Computed values

PBE gives the Al_Ca (q = 0) defect in Al₂CaSi₂ (P3̄m1) ((0001) biaxial strain ε = +1%, 30-atom cell, relative to the pure elements) an E_form of 2.8 eV. r2SCAN gives C substituting for P (site 2 of 3) in Al2PAs (Pm) (16.7% C) an a of 6.790 Å, a unit-cell edge length b of 3.827 Å, a unit-cell parameter c of 9.553 Å, an average distance from the dopant site to its 4 nearest neighbors of 2.010 Å and a volumetric strain based on volume per atom of -4.373 %. rev-vdW-DF2 gives ordered W₀.₇₅Mo₀.₂₅STe (Pm) an average electron effective mass of 0.53 mₑ. PBEsol predicts that VCa₃CAs₂ (P6̄m2) has an a of 3.685 Å and a unit-cell parameter c of 12.87 Å. HSE06@PBE predicts that the (100) surface of SnSiO4 (Pmn21) (7.4 Å film) has a calculated electronic band gap of 2.2 eV. PBEsol gives the (11-20) surface of TaVC (P3m1) (4.5 Å film) a density of states within about 0.2 eV of the Fermi energy of 0.926 states/eV per atom. PBEsol gives the (11-20) surface of NaSnS2 (R-3m) (5.8 Å film) a density of states within about 0.2 eV of the Fermi energy of 0.320 states/eV per atom. r2SCAN predicts that ZrTiCN (P4/mmm) has a volume of 11 Å³/atom. PBEsol predicts that the Nb_Sn defect in SnCs₂BrI₅ (I4mm) (1-in-4 replacement) (remark: doubtful: the moment doesn't fit the electron count, so bands are partly filled on this k-mesh) has a total magnetization of the cell of 0.500 μB and a maximum site-projected spin moment of 0.276 μB. r2SCAN+D4 predicts that Cu₂SO₄ (Fddd) (remark: doubtful) has a directionally averaged hole effective mass (harmonic mean) of 2.444 mₑ. SevenNet-0 (machine-learned potential) gives anti-CdI2-type Ti2O (P-3m1) an E_form of -1.9 eV/atom. PET-MAD-S 1.6 (machine-learned potential) predicts that Si2SnGe (P31m) has an E_form of 0.1 eV/atom. PBEsol predicts that the V_O (q = 0) defect (site 3 of 3) in CSi₂O₆ (C2) (36-atom supercell, referenced to the pure elements) has an E_form of 4.6 eV. PET-OMAD-S (machine-learned potential) predicts that the V_Na (q = 0) defect (next to 1 As, 4 Na, 4 P and 4 Re) in ordered NaReAs₀.₅P₀.₅ (P4mm) ((001) biaxial strain ε = +3%, 24-atom cell, relative to the pure elements) has an E_form of 1.0 eV. PBE gives ordered In₀.₄Ga₀.₂Al₀.₄P (R3m) a calculated electronic band gap of 1.0 eV. LDA gives a two-dimensional (2D) nanosheet of ordered WS₁.₅Se₀.₅ (Cm) (2 layers thick) (remark: doubtful) an EA of 4.1 eV. PBE gives B substituting for C (site 8 of 8) in SiC4 (R3m) (1 in 32) (remark: doubtful) a substitution energy E_sub of 2.2 eV. PBEsol gives InCu3O2 (R-3m) an a of 5.697 Å, a unit-cell parameter c of 9.752 Å, a calculated density of 6.133 g cm⁻³, an avg. NN distance rNN of 1.936 Å and a minimum interatomic distance of 1.836 Å. PBE gives the (110) surface of chalcopyrite CuAlS2 (I-42d) (7.6 Å film) a surface energy of 0.5 J/m^2. HSE06 predicts that the (100) surface of HfTiO4 (Pmma) (3.9 Å film) has an ionization potential of 8.2 eV. PBE predicts that Sn₃Ge₄C₃ (Cm) has a mean C–neighbor distance (4 nearest neighbors) of 2.199 Å. LDA gives the Si_P defect (site 4 of 5) in ordered Ga₀.₈Al₀.₂P (Cm) (1-in-15 replacement) a calculated largest energy gap near the Fermi level of 1.135 eV and a calculated E_gap (HOMO-LUMO) of 0.000 eV. PBEsol predicts that the Au_Ir defect (site 1 of 2) in Co₅Ir₃ (Fmm2) (-3.6% biaxial strain in the (100) plane ({11-20} of the parent hexagonal lattice), 16.7% Au doping) has a density of states within about 0.4 eV of the Fermi energy of 1.208 states/eV per atom, a spin polarization around the Fermi energy of -13.27 % and a maximum site-projected spin moment of 1.625 μB. PBE gives NiPt₂Co (Pmmm) an incompressibility of 219 GPa. PBE predicts that hexagonal BaVSe3 (P63/mmc) has a volume of 25 Å³/atom. Measurements on BaVSe3 (P63/mmc) find a volume of 24.87 Å³/atom (diffraction). PET-MAD-S 1.6 (machine-learned potential) gives a neutral Cu vacancy in Cu (Fm-3m) (27-atom cell, from the pure elements) an E_form of 1.2 eV. As measured, Cu (Fm-3m) has a vacancy formation energy of 1.28 eV (best value from quenching and positron annihilation). vdW-DF-C09 predicts that a two-dimensional (2D) nanosheet of romarchite (SnO) (2 layers thick) has a calculated electronic band gap of 1.0 eV. When SnO (P4/nmm) is measured, the optical gap is 4.2 eV (nanostructure, 1 layer, electron energy-loss onset). PBE gives a (001)-oriented surface of ordered Sn₀.₅Ge₀.₅O₂ (I4₁/a) (5.4 Å thin film) a calculated electronic band gap of 1.5 eV. LAK predicts that ZnCuMg₂O₄ (Pmmm) (remark: doubtful: it includes the strain energy of another functional's geometry) has an E_form of -2.1 eV/atom. HSE06 predicts that SnO₂ (P3₁21) has a calculated largest energy gap near the Fermi level of 3.446 eV and a calculated E_gap (HOMO-LUMO) of 3.446 eV. As measured, SnO2 (rutile, P42/mnm) has a band gap of 3.8 eV (powder, UV-vis-NIR diffuse reflectance). r2SCAN predicts that the V_W (q = 0) defect in β-WB (periodic cell with 28 atoms) has a density of states within about 0.4 eV of the Fermi energy of 0.339 states/eV per atom. BLYP gives ordered In₀.₅Al₀.₅N (I4̄2d) (remark: doubtful: it includes the strain energy of another functional's geometry) an E_form of -0.6 eV/atom.